Simulation summary

At the DFT (LDA) level, tetragonal SrAlS2F (P4/mmm) shows a volume of 17.2 Å^3/atom. According to MACE-MPA-0 (machine-learned potential), Y2CuS4 (I4/mmm) has a volume of 20.4 Å^3/atom. According to DFT (PBE), hexagonal OsBC (P6_3mc) has a volume of 8.8 Å^3/atom. At the EAM (force field) level, orthorhombic CoNi2Cu (Cmmm) shows a volume of 11.2 Å^3/atom. At the PBE+D3(BJ) level, CuAu-ordered GaAs0.5P0.5 (P-4m2) shows a volume of 21.9 Å^3/atom. According to PET-OMat-S (machine-learned potential), hexagonal TaNb2N3 (P-6m2) (biaxial ε_∥ = +1.5%, (0001) plane) has a volume of 11.3 Å^3/atom. According to BLYP, monoclinic GeSiN2O (Cc) has a volume of 13.6 Å^3/atom. According to RPBE, rock-salt TiN (Fm-3m) (+1% biaxial strain in the (110) plane) has a volume of 9.9 Å^3/atom. As measured, unstrained TiN (Fm-3m) has a volume of 9.51 Å³/atom (diffraction).